compound & symmetry & case & theory & remark & computed bandgap energy [eV] & measured \\
\hline
trigonal RbCdSbCl$_6$ & P312, trigonal & (0001) plane strained biaxially by +1.2% & HSE06 & - & 4.29 & - \\
monoclinic indium(III) sulfide & Cc, monoclinic & uniaxial strain ∥ [010]: -4.5%, transverse dimensions constant & HSE06 & - & 2.75 & unstrained In2S3 (I41/amd): band gap 2.12 eV (powder, optical characterisation) \\
monoclinic Pd$_5$Ag & C2/m, monoclinic & (001) in-plane biaxial strain of +2%, no out-of-plane cell relaxation & r²SCAN+D3(BJ)-ATM & - & 0.00 & - \\
FeSnPb & Ima2 & on the lattice of RuSnPb & HSE06 & - & 0.00 & - \\
cubic lutetium stannate & Fd$\bar{3}$m, cubic & pressurized to 4 GPa & HSE06 & - & 4.53 & - \\
orthorhombic TlNa$_2$Bi & Pmmn, orthorhombic & - & HSE12s & doubtful & 0.46 & - \\
rhombohedral Pd$_3$Te$_8$ & R$\bar{3}$, rhombohedral & uniaxial strain ε = +0.8% along [0001] & mTASK & - & 0.00 & - \\
tetragonal ordered Zn$_{0.5}$Cd$_{0.5}$Te & P$\bar{4}$m2, tetragonal & uniaxial strain ε = +3% along [110] & RS-DDH & - & 1.48 & - \\
zinc-blende BeSe & F-43m & -2% biaxial strain in the (111) plane & WC & - & 2.29 & unstrained BeSe (adamantine, F-43m): band gap 4.3 eV (300 K) \\
tetragonal ordered Ni$_3$Si$_{0.5}$Ge$_{0.5}$ & P4/mmm, tetragonal & uniaxial strain ∥ [100]: +2%, transverse dimensions constant & HSE06 & - & 0.00 & - \\
orthorhombic Ba$_2$SrY$_3$Ag$_3$Al$_3$ & Imm2, orthorhombic & - & PBEsol & - & 0.00 & - \\
orthorhombic CuCo & Pmma, orthorhombic & - & PBEsol+DMFT & - & 0.00 & - \\
rhombohedral CdBi$_2$S$_4$ & R$\bar{3}$m, rhombohedral & - & LDA & - & 0.47 & - \\
tetragonal ordered Ta$_{0.625}$Nb$_{0.375}$ & P4/mmm, tetragonal & (001) plane strained biaxially by -0.75% & PBEsol & - & 0.00 & - \\
KLiCrO4 & I-4 & +2% biaxial strain in the (001) plane, other dimensions held & HSE03 & - & 4.29 & - \\
monoclinic YGa$_2$AlN$_4$ & C2/m, monoclinic & - & r²SCAN & - & 1.96 & - \\
tetragonal VCo$_2$Pb & I4/mmm, tetragonal & cell parameters taken from VCo$_2$Ge & HSE06 & - & 0.00 & - \\
orthorhombic ordered Sn$_{0.5}$Si$_{2.5}$C & Pmm2, orthorhombic & - & GFN1-xTB (tight binding) & doubtful: it relaxed to a cell whose proportions differ from the given one's by over 8% & 0.00 & - \\
CaCuAsF & P4/nmm & - & WC & - & 0.00 & - \\
rhombohedral TiPtNi$_2$Al$_4$ & R3m, rhombohedral & - & HSE06 & - & 0.00 & - \\
monoclinic Pb$_2$CuWO$_6$ & C2/m, monoclinic & - & HSE06 & - & 2.45 & - \\
trigonal Sr$_3$Al$_3$Ge$_2$NbO$_{14}$ & P321, trigonal & cell parameters taken from Sr$_3$Ga$_3$Ge$_2$NbO$_{14}$ & HSE06 & - & 5.49 & - \\
cubic NiMo & Pm$\bar{3}$m, cubic & - & HSE06 & - & 0.00 & - \\
triclinic C$_3$S$_8$ & P$\bar{1}$, triclinic & - & HSE06+D3(BJ) & - & 2.25 & - \\